{"compound": "CuInSiS4 (100)", "space_group": "No. 82", "method": "the study of adsorption in HSE06 (starting from r2SCAN's structures)", "remark": "at this coverage", "HSE06 ΔE_ads(H) [eV]": 0.69}
{"compound": "B2 CuBe", "method": "r2SCAN+rVV10", "magnetization M [μB per atom]": 0.00}
{"compound": "Ca3Nb2O8", "space_group": "No. 12", "method": "r²SCAN", "ρ_calc [g/cc]": 3.80, "formation energy with respect to competing phases [meV atom⁻¹]": 104, "cohesive energy of the solid [eV atom⁻¹]": 6.34, "experiment": "Ca3Nb2O8 (phase not stated): density = 4.23 g/cm³"}
{"compound": "Ba17SrCa9O27", "space_group": "No. 156", "method": "PBE0", "average volume per atom [Å³/atom]": 18.4}
{"compound": "TiSnSb", "space_group": "Fddd", "method": "r2SCAN+rVV10", "average volume per atom [Å³/atom]": 21.6, "experiment": "volume = 21.56 Å³/atom (diffraction)"}
{"compound": "CuCrP2S6", "space_group": "No. 15", "method": "r2SCAN+rVV10", "remark": "the magnetic order is undecided", "largest local moment [Bohr magnetons]": 2.80, "Js [T]": 0.00, "energy advantage of parallel spin alignment over the best alternative arrangement [meV per magnetic atom]": -1}
{"compound": "Ca3MoO6", "space_group": "R3", "method": "the study of doping limits (r2SCAN, against HSE06's band edges)", "p-type dopability limit above the valence band edge [eV]": 1.81, "n-type pinning energy below the CBM [eV]": -0.05}
{"compound": "Zn3Ta2O8", "space_group": "No. 15", "method": "r²SCAN", "ΔHf [eV atom⁻¹]": -2.44}
{"compound": "Fe3Co4Al", "space_group": "No. 123", "method": "r²SCAN", "ΔHf [eV atom⁻¹]": -0.31}
{"compound": "K4MnO4", "space_group": "No. 2", "method": "r2SCAN+U", "remark": "the magnetic order is undecided", "magnetization M [μB per atom]": 0.33}
{"compound": "Mn5O8", "space_group": "C2/m", "system": "(31-1) surface", "method": "r2SCAN+U", "H2O adsorption energy (ΔE_ads) at a cationic metal or metalloid center [eV]": -0.95, "NH3 adsorption energy (ΔE_ads) at a cationic metal or metalloid center [eV]": -1.38, "ΔΔE_ads(H2O − NH3) at a metal/metalloid ion site [eV]": 0.43}
{"compound": "CaY2Te4", "space_group": "No. 10", "method": "r2SCAN+rVV10", "ΔHf [eV atom⁻¹]": -1.74}
{"compound": "Mg3FeO4", "space_group": "No. 12", "method": "r2SCAN+U", "computed band gap [eV]": 2.48}
{"compound": "wurtz-kesterite Cu2ZnSnS4", "method": "HSE", "computed band gap [eV]": 1.36}
{"compound": "Li10SiP2S12", "space_group": "P42mc", "method": "HSE", "average volume per atom [Å³/atom]": 19.2}
{"compound": "DyMo4Tc2Se8 (10-1)", "space_group": "No. 2", "method": "the study of adsorption in HSE06+D4 (starting from r2SCAN's structures)", "adsorption energy ΔE_H calculated with HSE06+D4 [eV]": -0.48}